gallium monoselenide (GaSe) (space group Cm, monoclinic) was studied in PET-MAD-S 1.6+D3(BJ) (machine-learned potential), where its V/N equals 24 Å³ per atom. In experiments on GaSe (P63/mmc), the volume is 24.24 Å³/atom (diffraction).

ScZr4In5 (space group P4/mmm, tetragonal) was studied in PET-OMat-S (machine-learned potential), where its VRH shear modulus G equals 44.91 GPa, its Hill-averaged Young's modulus equals 114.7 GPa, its elastic constant C11 equals 134.8 GPa, its elastic constant C12 equals 51.76 GPa, its elastic constant C13 equals 67.67 GPa and its elastic constant C33 equals 129.9 GPa.

Within TPSSh, In3GaSe2S2 (space group Cm, monoclinic) is found to have a calculated band-gap energy of 2.0 eV.

Within DFT-PBEsol, the V_Ag^0 defect (site 5 of 7) in Ag13In3 (space group Amm2, orthorhombic) (32 atoms/cell) is found to have a density of states within about 0.4 eV of the Fermi energy of 0.271 states/eV per atom.

Within DFT (LDA), the Au_Cu^0 defect in AuCu2Zn (space group P4/mmm, tetragonal) (32-atom supercell, elemental reference states) (remark: doubtful: it includes the strain energy of another functional's geometry) is found to have a ΔEf of -0.2 eV.

Within TASK, a sheet of SnTeS4 (space group Pmn21) (1 layer) is found to have a calculated min. direct gap of 1.526 eV.

Within DFT-HSE06, Mg11MnB4N12 (space group Cm, monoclinic) (dopants on nearby sites) is found to have a minimum distance between the two manganese atoms of 3.058 angstrom.

The N_Se defect (next to 1 Ga and 3 Ni) in Ni5GaSe8 (space group I-4m2, tetragonal) (1-in-16 replacement) was studied in SCAN+rVV10 (remark: doubtful: it includes the strain energy of another functional's geometry), where its substitution energy equals 1.8 eV.

Within DFT-PBEsol, the V_Fe^0 defect (6-fold site) in Ce4Fe3B6 (space group R-3m, rhombohedral) (52-atom supercell, elemental reference states) is found to have a ΔEf of 3.0 eV.

Within rVV10, the Cr_Pt defect in PtTe (space group R-3m, rhombohedral) (1-in-14 replacement) (remark: doubtful) is found to have a substitution energy of 1.1 eV.

Within DFT-PBEsol, the V_O^0 defect (next to 2 Al) in barium aluminum niobate (Ba2AlNbO6) (space group P4/mmm, tetragonal) (40 atoms/cell) (remark: doubtful: the moment doesn't fit the electron count, so bands are partly filled on this k-mesh) is found to have a net spin magnetisation per cell of 0.769 μB and a maximum site-projected spin moment of 0.099 μB.

The W_Nb defect in Nb3Rh (space group Pm-3n, cubic) (1-in-24 replacement) was studied in r²SCAN-L, where its density of states within about 0.4 eV of the Fermi energy equals 0.931 states/eV per atom.

In7Te10 (space group R32, rhombohedral) was studied in r²SCAN+rVV10, where its calculated maximum bandgap in the neighbourhood of the Fermi energy equals 1.339 eV and its calculated E_gap (HOMO-LUMO) equals 1.339 eV.

elpasolite-type K2LiFeF6 was studied in TASK, where its maximum site-projected spin moment equals 4.367 μB.

Within DFT-r2SCAN, the (11-20) surface of Ca2AsI (space group R-3m) (10.8 Å film) is found to have an E_vac − E_VBM of 3.9 eV.

Ga2SiS (space group I-42d, tetragonal) was studied in DFT-HSE06 (remark: doubtful: two programs disagree under PBEsol), where its unit-cell parameter c equals 11.26 angstrom and its nearest-neighbor distance averaged over all atoms equals 2.398 angstrom.

BaCdOPo (space group P63mc) was studied in DFT-HSE06, where its length of lattice vector a equals 4.490 angstrom, its unit-cell parameter c equals 13.60 angstrom, its theoretical density equals 6.641 g/cm^3, its nearest-neighbor distance averaged over all atoms equals 2.449 angstrom and its closest atom–atom distance equals 2.127 angstrom.

Within DFT-HSE06, the (100) facet of Ca2LaIr (space group Pnma, orthorhombic) (3.8 Å thin film) (remark: doubtful: it includes the strain energy of another functional's geometry) is found to have a surface energy γ of 0.6 J m-2.

Hf substituting for Sc (next to 4 Ag, 3 Ga and 1 Zn) in Sc4Ag2ZnGa (space group R-3m) (1 in 16) was studied in DFT-HSE06, where its density of states within about 0.4 eV of the Fermi energy equals 0.537 states/eV per atom.

The (0001) facet of PdAu3 (space group P6_3/mmc, hexagonal) (9.4 Å thin film) was studied in DFT-PBEsol (remark: doubtful), where its density of states within about 0.2 eV of the Fermi energy equals 0.411 states/eV per atom.

Within DFT-PBEsol, Ti2Mn2Ir2GaSi (space group P-4m2, tetragonal) is found to have a density of states within about 0.4 eV of the Fermi energy of 0.732 states/eV per atom, a spin polarization near the Fermi level of -36.68 % and a maximum site-projected spin moment of 0.423 μB.

NdIrP (space group I4_1md, tetragonal) was studied in PBEsol+SOC, where its total magnetic moment per atom equals 1.0 Bohr magnetons per atom.

The Ca_K defect in K2B2ZrO6 (space group R-3m, rhombohedral) (1-in-8 replacement) was studied in DFT-PBEsol (remark: doubtful), where its net spin magnetisation per cell equals 0.111 μB and its maximum site-projected spin moment equals 0.044 μB.

Within SCAN+rVV10, the Ge_Si defect (4-fold site) in Co3Si7 (space group Im-3m, cubic) (1-in-28 replacement) (remark: doubtful: it includes the strain energy of another functional's geometry) is found to have a substitution energy of 0.3 eV.